Computed values

| Formula | Symmetry | System | Method | Remark | Result | expt. |
|---|---|---|---|---|---|---|
| TaRu | P4/mmm | - | SCAN | - | volume per atom 15.5 Å³ per atom | volume = 15.37 Å³/atom (diffraction) |
| Pt3Nb2S8 | P-3m1 | - | DFT-LDA | - | electron effective mass m* 0.98 mₑ | - |
| gupeiite (Fe3Si) | - | -1.5% [111] uniaxial strain | HSE | doubtful | volume per atom 12.0 Å³ per atom | unstrained Fe3Si (Fm-3m): volume = 11.34 Å³/atom (diffraction) |
| AlIn3Ga4As6Sb2 | Pm | - | MGGAC | - | electron effective mass m* 0.10 mₑ | - |
| ordered Li3As0.5Sb0.5 | P-6m2 | - | WC | without LO-TO splitting | highest phonon wavenumber at q = 0 (without LO–TO splitting) 476 cm^-1 | - |
| SnMnO4 | P21/c | - | GGA-PBEsol | doubtful | directionally averaged hole effective mass (harmonic mean) 6.164 mₑ | - |
| Mg6SeS2Te3 | P31m | ε_biax = +1% in the (0001) plane, all other strains zero | HSE | - | ⟨dNN⟩ 2.572 Å; shortest bond length from Te to its first coordination sphere 2.741 Å; distance from tellurium to the furthest atom in its first coordination sphere 2.818 Å | - |
| Cs3SbO4 | Imm2 | at the lattice parameters of Cs3BiO4 | r²SCAN | - | computed Eg (direct) 3.313 eV | - |
| PbBi2Ta2O9 | I4/mmm | - | MN15-L | - | electron effective mass m* 0.45 mₑ | - |
| Fe2AsI | R3m | at 3 gigapascals | rev-vdW-DF2 | - | relative volume variation -9.517 % | - |
| La2ScTe | R-3m | - | SevenNet-l3i5 (machine-learned potential) | - | c44 23.14 GPa; Voigt-Reuss-Hill Poisson ratio ν_VRH 0.333; longitudinal sound velocity vl (polycrystalline) 3.155 km s⁻¹; transverse sound velocity vt of the polycrystalline aggregate 1.580 km s⁻¹; Debye temperature derived from elastic moduli 161.2 K | - |
| LiSb3O4F2 | Amm2 | - | r²SCAN+D4 | doubtful | directionally averaged hole effective mass (harmonic mean) 1.332 mₑ | - |